Simulation summary

Q: What does GGA-PBEsol give for Ba2Sb3AsP2 (P1)?
A: The volume is 29.6 Å³ per atom.

Q: What does HISS give for PdAg4Zn4 (I4/mmm)?
A: The computed band gap is 0.00 eV.

Task: estimate the r²SCAN result for MgHfTiAg (P4mm).
Answer: reflectance at 589 nm 59.12 %, refractive index at 589 nm 3.073, extinction coefficient at 589 nm 3.671, refractive index at 193 nm 1.070 and extinction coefficient at 193 nm 2.099

Q: What does GGA-PBEsol give for Ir2CoNiAl4 (P4mm)?
A: The density of states within about 0.2 eV of the Fermi level is 0.354 states/eV per atom, the spin polarisation near the Fermi level is 18.61 %, the shear modulus (Hill average) is 106.8 GPa, the Young's modulus (Hill average) is 274.4 GPa, the elastic constant C11 is 334.7 GPa and the elastic constant C12 is 139.0 GPa.

Task: estimate the r²SCAN result for Nb3VO8 (Pmmm) (uniaxial strain ∥ [100]: -1.6%).
Answer: density of states within about 0.4 eV of the Fermi level 0.385 states/eV per atom, spin polarisation near the Fermi level 43.85 %, largest spin moment on one atom 1.967 μB, energy relative to the unstrained cell 2.402 meV/atom and uniaxial stress, positive in tension -3.810 GPa

Q: What does r²SCAN give for SiGe (P-6m2) (-1.5% biaxial strain in the (10-10) plane)?
A: The lowest optical phonon at the zone centre (negative if imaginary) is 64.76 cm⁻¹.

Task: estimate the r2SCAN+D3(BJ) result for NbF5 (niobium pentafluoride) (P4/n) (at 1.5 GPa).
Answer: volume 12.5 Å³ per atom
When NbF5 (C2/m) at ambient pressure is measured, the volume is 14.72 Å³/atom (diffraction).

Q: What does r²SCAN give for HgCr2O4 (I41/amd) (-3% biaxial strain in the (100) plane, other dimensions held)?
A: The largest spin moment on one atom is 2.383 μB and the mean in-plane stress, positive in tension is -13.30 GPa.
Experimentally, HgCr2O4 (Fd-3m) has an ordered moment of 1.74 μB (for Cr, assuming a single magnetic phase, at a low temperature, by neutron diffraction, on a polycrystal).